1. BeZn3S4 (space group I-42m, no. 121): PET-OMat-S+D3(BJ) (machine-learned potential) shear modulus (Hill average) 39.84 GPa, Young's modulus (Hill average) 102.7 GPa, elastic constant C11 115.2 GPa, elastic constant C12 64.22 GPa, elastic constant C13 63.89 GPa, elastic constant C33 113.1 GPa
2. RbLi2InBr5Cl (space group P1, no. 1): DFT-r2SCAN lowest optical phonon at the zone centre (negative if imaginary) 39.14 cm⁻¹, mean electronic relative permittivity 2.784, long-wavelength refractive index (mean over directions) 1.669
3. wurtzite AlAs (space group P63mc), +1.2% uniaxial strain along [0001]: DFT-HSE06 calculated band gap 2.33 eV [experimental value: unstrained AlAs (zinc blende, F-43m): band gap 2.15 eV (300 K, indirect)]
4. RuPb2 (space group I4/mcm, no. 140), P = 4.5 GPa: PET-MAD-S 1.6 (machine-learned potential) volume 21.1 Å³ per atom
5. Hf3MoRu2 (space group P4/mmm, no. 123): TM calculated band gap 0.00 eV
6. Hf2SnS6 (space group P-3m1, no. 164), P = 1 GPa: HSE06+D3 lowest optical phonon at the zone centre (negative if imaginary) 18.45 cm⁻¹
7. Li2ThGeSe4 (space group P2/m, no. 10): DFT-PBEsol (remark: without LO-TO splitting) top optical phonon 259 cm⁻¹
8. CuMn2As2O8 (space group P-1, no. 2): DFT-PBEsol volume 12.5 Å³ per atom
9. digallium pentatelluride (Ga2Te5) (space group I4/m, no. 87), ε_[100] = +2.25%, uniaxial: HSE12 calculated smallest direct gap 1.985 eV, energy relative to the unstrained cell 1.821 meV/atom, uniaxial stress, positive in tension 0.763 GPa [experimental value: Ga2Te5 (I4/m): smallest direct gap 1.36 eV (film, optical absorption corrected for scattering)]
10. Ga2Si2O7 (space group C2/m, no. 12): DFT-r2SCAN mean electron mass 0.40 electron masses
11. InAlB2SbP3 (space group Pmm2, no. 25): r²SCAN+SOC density of states within about 0.4 eV of the Fermi level 0.146 states/eV per atom, energy of mixing from InAlB2P4 and InAlB2Sb4 in the Pmm2 structure 36.39 meV/atom
12. lithium niobite (LiNbO2) (space group P6_3/mmc, no. 194), (10-10) biaxial strain, ε = -2%: DFT-HSE06 calculated band gap 2.26 eV
13. HfCoNiSi3 (space group R3m, no. 160), (0001) biaxial strain, ε = +0.5%: PET-OMAD-S (machine-learned potential) energy relative to the unstrained cell 0.537 meV/atom, mean in-plane stress, positive in tension 1.154 GPa
14. LiSrSb (space group P4/nmm, no. 129): HISS+SOC volume 27.7 Å³ per atom [experimental value: LiSrSb (Pnma): volume 27.29 Å³/atom (diffraction)]
15. PbGe (space group P3m1, no. 156): DFT-PBEsol volume 28.8 Å³ per atom
16. NaRb4NBr2 (space group R-3m, no. 166): MACE-MPA-0 (machine-learned potential) (remark: doubtful: it relaxed to a cell whose proportions differ from the given one's by over 8%) energy of formation -0.59 eV per atom
17. SnO2 (space group I-4): HSE06+BSE binding energy of the lowest direct exciton 1.118 eV, energy of the lowest bright exciton 3.050 eV, refractive index at 589 nm with excitons 1.849 [experimental value: SnO2 (P42/mnm): exciton binding 0.03 eV (from the exciton spectra); SnO2 (rutile, P42/mnm): refractive index 2.006]
18. NbTaWMo (space group Cmm2, no. 35): DFT-PBEsol density of states within about 0.2 eV of the Fermi level 0.668 states/eV per atom, mean Fermi velocity 6.009 10⁵ m/s, shear modulus (Hill average) 87.61 GPa, Young's modulus (Hill average) 235.0 GPa, Drude plasma energy (mean over directions) 7.468 eV, resistivity times mean free path, ρλ (mean over directions) 7.236 10⁻¹⁶ Ω m² [experimental value: NbTaWMo (Im-3m): Young's modulus 220 GPa (296 K, from compression stress-strain curve, compression test)]
19. Li2AuGe (space group F-43m, no. 216): r²SCAN+SOC calculated band gap 0.00 eV
20. YNiIn2 (space group Cmcm): DFT-PBEsol energy of formation -0.51 eV per atom
21. Cu2CdGeTe4 (space group I-42m): GW (G0W0 from HSE06) calculated band gap 0.60 eV
22. MgCu2SiS4 (space group Pmn2_1, no. 31), (001) biaxial strain, ε = +1.5%: r²SCAN0 calculated smallest direct gap 3.986 eV [experimental value: unstrained MgCu2SiS4 (Pmn21): band gap 3.2 eV (powder, UV/Vis/NIR diffuse reflectance)]
23. PtPd2 (space group P-3m1, no. 164), (0001) biaxial strain, ε = +3%: optB88-vdW density of states within about 0.2 eV of the Fermi level 1.992 states/eV per atom, mean Fermi velocity 2.919 10⁵ m/s, energy relative to the unstrained cell 21.98 meV/atom, mean in-plane stress, positive in tension 7.285 GPa
24. AgCuCdSiSe4 (space group I-4, no. 82): DFT-r2SCAN volume 23.9 Å³ per atom
25. NaCuS (space group P-6m2, no. 187): PET-OMat-S (machine-learned potential) lowest optical phonon at the zone centre (negative if imaginary) 136.8 cm⁻¹
26. ScCdNi4 (space group F-43m, no. 216): HSE03 density of states within about 0.2 eV of the Fermi level 0.454 states/eV per atom
27. ordered Mg0.75Hg0.25Se (space group P-43m, no. 215), (111) biaxial strain, ε = +2.4%: DFT-r2SCAN lowest optical phonon at the zone centre (negative if imaginary) 42.75 cm⁻¹, mean lattice thermal conductivity at 300 K 3.400 W/(m K), lattice thermal conductivity across the c axis at 300 K 3.414 W/(m K), lattice thermal conductivity along the c axis at 300 K 3.373 W/(m K), mean lattice thermal conductivity at 300 K with a single isotope of each element 3.487 W/(m K)
28. 3R beta-CuCNS (space group R3m): DFT-PBEsol bulk modulus 56 GPa
29. In3AlPAs3 (space group P3m1, no. 156): DFT (LDA) (remark: doubtful: the gap is so narrow that the bands may be crossed or inverted) calculated band gap 0.13 eV
30. B2Al2NAsP2 (space group C2, no. 5): DFT (LDA) (remark: doubtful: it includes the strain energy of another functional's geometry) energy of formation -0.44 eV per atom
31. L10 AuCu (space group P4/mmm, no. 123), ε_[110] = +2%, uniaxial: DFT-r2SCAN lowest optical phonon at the zone centre (negative if imaginary) 154.2 cm⁻¹
32. Pb3Nb2O8 (space group R-3m, no. 166): DFT-HSE06 calculated smallest direct gap 4.368 eV